Computed values

1. Zr₂N₂O (Pnma, no. 62): GGA-PBEsol calculated band gap 0.0 eV
2. Zn₃BeS₄ (P3m1, no. 156): GW (G0W0@PBE) calculated band gap 3.9 eV
3. pyrite ferrous disulfide: HSE calculated band gap 1.9 eV
4. Ru2GeSi (P21): LDA calculated band gap 0.2 eV [lab value: RuSi0.5Ge0.5 (alloy, P213): band gap = 0.2 eV (electrical transport)]
5. ReMo₃S₅Se₃ (Cm, no. 8), (100) in-plane biaxial strain of +2.4%: LDA calculated band gap 0.0 eV
6. MoCaTe₂Cl (I-4m2, no. 119): GGA-PBE calculated band gap 0.0 eV
7. Sr2BiTaO6 (Pmm2): HSE calculated band gap 2.7 eV
8. ruthenium diphosphide (RuP₂) (Pnnm, no. 58), using the RuAs₂ cell parameters: GGA-PBE calculated band gap 0.5 eV [lab value: unstrained RuP2 (Pnnm): optical gap = 0.8 eV (298 K)]
9. CdPbSSe (P6₃mc, no. 186): WC calculated band gap 1.0 eV
10. ZnHg₂Te₃ (C2, no. 5), under biaxial strain of +2% in the (100) plane, other dimensions fixed: PBE0@PBE calculated band gap 1.5 eV
11. Mo₂S₂SeTe (P3m1, no. 156): r²SCAN calculated band gap 0.0 eV
12. Al₃P₂As (P3m1, no. 156), (0001) in-plane biaxial strain of -2.4%: GGA-PBE calculated band gap 1.1 eV
13. SiGe (Imm2): HSE06@PBE calculated band gap 1.1 eV [lab value: Si0.5Ge0.5 (alloy, amorphous): optical gap = 1.45 eV (film, hydrogenated a-Si,Ge:H, about 50 at.% Ge, glow discharge, Tauc plot)]
14. Cd₂SeTe (P3m1, no. 156): PBEsol0 calculated band gap 1.7 eV
15. W4S3Se5 (P3m1), +2% biaxial strain in the (0001) plane: GFN1-xTB (tight binding) calculated band gap 0.9 eV
16. Al₃GaO₆ (R-3, no. 148): GGA-PBE calculated band gap 4.6 eV [lab value: Al3GaO6 (alloy, R-3c): band gap = 7.88 eV (film, XPS energy-loss onset)]